DFT results

DFT-r2SCAN run on NiB (Cmcm) finished: volume per atom = 7.9 Å³/atom [experiment: volume 8.02 Å³/atom (diffraction)]
AM05 run on GdSi (Pnma) finished: lattice constant a = 7.913 Å, cell length b = 3.825 Å, unit cell dimension c = 5.698 Å [experiment: a = 7.973, b = 3.858, c = 5.753 Å (diffraction, on the paper's own axes)]
r2SCANh run on Ba5(BO3)3F (Pnma), on the r2SCAN structure finished: theoretical band gap = 5.45 eV [experiment: optical gap 5.42 eV (orthorhombic, Sr5(BO3)3F type, single crystal, 80 K, optical absorption)]
BEEF-vdW run on zinc-blende BN (remark: without LO-TO splitting) finished: highest-frequency Γ mode without LO–TO splitting = 1021 cm-1 [experiment: highest zone-centre phonon 1056 cm⁻¹ (zinc blende (cubic), Raman scattering)]
revPBE+D3 run on L12 Pt3Sc (Pm-3m) finished: net magnetic moment μ = 0.00 Bohr magnetons per atom
PET-MAD, harmonic, on a structure that the potential relaxed and DFT didn't run on 3C-SiC (F-43m) (remark: without LO-TO splitting) finished: highest-frequency Γ mode without LO–TO splitting = 755 cm-1 [experiment: highest zone-centre phonon 797.5 cm⁻¹ (3C (zinc blende), 292 K, FTIR reflectance)]
r2SCANh run on rock-salt CoO (Fm-3m) finished: volume per atom = 9.5 Å³/atom [experiment: volume 9.65 Å³/atom (diffraction)]
RPBE run on Pt2Ce (Fd-3m) finished: spin magnetic moment of Ce = 0.85 Bohr magnetons
r2SCAN, corrected for spin-orbit coupling run on jamesonite FePb4Sb6S14 finished: theoretical band gap = 0.59 eV
r2SCANh run on Ga3SmK3B12S12I (P6_322) (remark: 4f levels left out) finished: theoretical direct band gap = 3.39 eV [experiment: optical gap 2.35 eV (diffuse reflectance)]
rev-vdW-DF2 run on NbCuCs2Se4 (Fddd) finished: theoretical direct band gap = 1.99 eV
PBE0 run on Mg2Si (Fm-3m), on the r2SCAN structure finished: theoretical direct band gap = 3.16 eV [experiment: smallest direct gap 2.17 eV]
AM05 run on CeB4 (P4/mbm) finished: E_form = -0.63 eV per atom
DFT-PBE run on KBH4 (P4_2/nmc) finished: volume per atom = 12.6 Å³/atom [experiment: volume 12.01 Å³/atom (diffraction)]
BLYP run on tetragonal WCaO4 finished: volume per atom = 14.0 Å³/atom [experiment: volume 13.03 Å³/atom (diffraction)]
DFT-HSE06 run on cubic double perovskite TaYBa2O6 finished: E_form = -3.29 eV per atom
revTPSS run on La3S4 (I-43d) finished: net magnetic moment μ = 0.00 Bohr magnetons per atom
vdW-DF3-opt2 run on AgPdI3O9 (P-1) finished: lattice constant a = 7.205 Å, cell length b = 7.986 Å, unit cell dimension c = 8.490 Å, angle between the b and c axes = 63.46 degrees, unit-cell angle β = 76.54 degrees, γ = 82.72 degrees
DFT-r2SCAN run on alpha-IrV (Cmmm) finished: E_form = -0.61 eV per atom
revPBE+D3 run on FeGe2 (I4/mcm) finished: spin magnetic moment of Fe = 1.33 Bohr magnetons [experiment: ordered moment 1 μB (for Fe, 4.2 K, approximate)]
RPA run on NiSc (Pm-3m), structure from r2SCAN relaxation finished: E_form = -0.47 eV per atom [experiment: formation enthalpy -89.3 kJ/mol, or -0.463 eV per atom (give or take 0.024, by direct synthesis calorimetry)]
HISS run on SnCdTl2Se4 (I-42m), cell and ions relaxed in r2SCAN+rVV10 finished: theoretical band gap = 1.25 eV [experiment: band gap 1.39 eV (optical)]
revPBE+D3 run on Pt2B (P63/mmc) finished: net magnetic moment μ = 0.00 Bohr magnetons per atom
B3LYP run on Sn2Mn (I4/mcm) (remark: in its own antiferromagnetic order) finished: net magnetic moment μ = 0.00 Bohr magnetons per atom